compound & space group & case & theory & remark & result & measured \\
\hline
NbMoSe4 & - & nanosheet & r2SCAN & - & mean distance to the nearest neighbour 2.553 Å; height between the outermost atoms 3.348 Å; lattice constant a 3.412 Å; lattice constant b 5.904 Å; mean distance from the Nb site to its 6 nearest neighbours 2.586 Å & - \\
Ba2TiMoO6 & No. 225 & - & CHGNet 0.3.0 (machine-learned potential) & - & shear modulus (Hill average) 32.49 GPa; Young's modulus (Hill average) 90.38 GPa; Poisson's ratio (Hill average) 0.391; longitudinal speed of sound in a polycrystal 5.387 km/s; transverse speed of sound in a polycrystal 2.282 km/s; elastic Debye temperature 321.1 K & - \\
MgCuSnGeO6 & No. 146 & - & PBEsol & - & density 5.921 g/cm³; mean distance to the nearest neighbour 1.957 Å; lattice constant a 5.128 Å; lattice constant c 13.86 Å; mean distance from the Cu site to its 6 nearest neighbours 2.115 Å & - \\
Li2Be2CTe & No. 99 & under 5 GPa & PBE & - & lattice constant a 3.334 Å; lattice constant c 6.526 Å; density 3.927 g/cm³; mean distance to the nearest neighbour 2.097 Å; shortest distance from C to its first shell of neighbours 1.784 Å; longest distance from C to its first shell of neighbours 1.784 Å & - \\
Li3PS2Se2 & No. 42 & - & r2SCAN & - & volume 21.1 Å³ per atom & - \\
InAlSb2 & P-4m2 & +1% uniaxial strain along [100], other dimensions held & PBEsol & - & lowest optical phonon at the zone centre (negative if imaginary) 48.51 cm⁻¹ & - \\
Ni3Pb2S2 & No. 166 & +2% biaxial strain parallel to (0001) & vdW-DF2 & - & volume 20.9 Å³ per atom & unstrained Ni3Pb2S2 (R-3m): volume 17.51 Å³/atom (diffraction) \\
MnCoNi6 & No. 123 & +1.6% (001) biaxial strain, out-of-plane dimension fixed & optB88-vdW & - & density of states at the Fermi level 1.245 states/eV per atom; spin polarisation near the Fermi level -62.95 %; largest spin moment on one atom 3.312 μB & - \\
CaMg2Bi2 & P-3m1 & -4.5% uniaxial strain along [11-20] & WC & - & volume 29.3 Å³ per atom & unstrained CaMg2Bi2 (P-3m1): volume 29.57 Å³/atom (173 K, diffraction) \\
Ag6CSe & No. 187 & - & AM05 & - & volume 17.1 Å³ per atom & - \\
TaNb2C3 & P-3m1 & +3.6% uniaxial strain along [0001], other dimensions held & PBE & - & theoretical band gap 0.00 eV & - \\
Sn2PbSi & No. 11 & - & PBEsol & - & lowest optical phonon at the zone centre (negative if imaginary) 22.54 cm⁻¹ & - \\
Na2CdSnO4 & No. 187 & - & PBE & - & hole mass (harmonic mean over directions) 3.777 m_e & - \\
ZrNCl & - & nanosheet, biaxial in-plane strain ε = -2.4% & WC & - & electron affinity 4.17 eV & - \\
VTe2 & - & nanosheet, biaxial in-plane strain ε = +2% & PBEsol & - & density of states within about 0.2 eV of the Fermi level 0.610 states/eV per atom; spin polarisation near the Fermi level -14.61 %; largest spin moment on one atom 0.761 μB; mean in-plane stress, positive in tension 1.272 N/m & - \\
Eu3Ir4Pb4 & No. 217 & - & PBE+U & - & magnetic moment 1.94 μB per atom & - \\
ZrNbRe2 & C2/m & - & PBE & - & density of states within about 0.2 eV of the Fermi level 0.565 states/eV per atom; mean Fermi velocity 6.023 10⁵ m/s & - \\
rock-salt SnS & Fm-3m & - & AM05 & - & volume 23.9 Å³ per atom & volume 24.39 Å³/atom (diffraction) \\
Mg2Cd4S3Se3 & P3m1 & at 4 GPa & r2SCAN & - & theoretical smallest direct gap 1.643 eV & - \\
ordered PdSe0.5Te0.5 & - & nanosheet & PBE & - & theoretical band gap 0.00 eV & - \\
Mn2S3 & No. 167 & - & PBE & not the ground state & density of states within about 0.2 eV of the Fermi level 0.516 states/eV per atom; spin polarisation near the Fermi level -73.62 %; largest spin moment on one atom 1.955 μB & - \\
HgMg3S2Se2 & No. 156 & -2% biaxial strain parallel to (11-20) & MACE-MPA-0 (machine-learned potential) & - & volume 25.7 Å³ per atom & - \\
MoSTe & - & sheet, +2% uniaxial strain along a shortest lattice vector, other dimensions held & PBE & - & energy relative to the unstrained cell 3.864 meV/atom; uniaxial stress, positive in tension 1.905 N/m & - \\
Y2HfGeO7 & No. 8 & - & PBEsol & - & density 5.473 g/cm³; mean distance to the nearest neighbour 1.908 Å; lattice constant a 6.857 Å; lattice constant b 9.261 Å; lattice constant c 5.270 Å; β of the conventional cell 101.2 ° & - \\
Al4NbC4 & No. 164 & - & SevenNet-0 (machine-learned potential) & - & shear modulus (Hill average) 86.89 GPa; Young's modulus (Hill average) 224.1 GPa; elastic constant C11 309.5 GPa; elastic constant C12 156.2 GPa; elastic constant C13 89.78 GPa; elastic constant C33 310.5 GPa & - \\
La2ScAlO6 & No. 87 & +1.5% (100) biaxial strain, out-of-plane dimension fixed & PBEsol & - & theoretical smallest direct gap 3.400 eV & - \\
Cs2SnI6 & No. 225 & +2% [111] uniaxial strain & WC & without LO-TO splitting & highest zone-center phonon 163 cm⁻¹ & - \\
SrFe2P4O14 & No. 2 & spin polarisation off & PBEsol & - & energy relative to the ferromagnetic start 810.1 meV per Fe atom & - \\
orthorhombic tridymite (SiO2) & No. 20 & uniaxially strained by +4.5% along [010], zero transverse strain & MACE-MPA-0 (machine-learned potential) & - & energy relative to the unstrained cell 7.422 meV/atom; uniaxial stress, positive in tension 3.363 GPa & - \\
YScInN3 & No. 156 & - & PBEsol & - & static dielectric constant 45.4 & - \\
TaPtSe4 & P2/m & at 1 GPa & r2SCAN+rVV10 & - & volume 22.3 Å³ per atom & - \\
LiGaVS4 & Imma & +1% biaxial strain in the (100) plane & PBEsol & - & longest distance from S to its first shell of neighbours 2.539 Å; strain normal to the (100) plane -1.113 % & - \\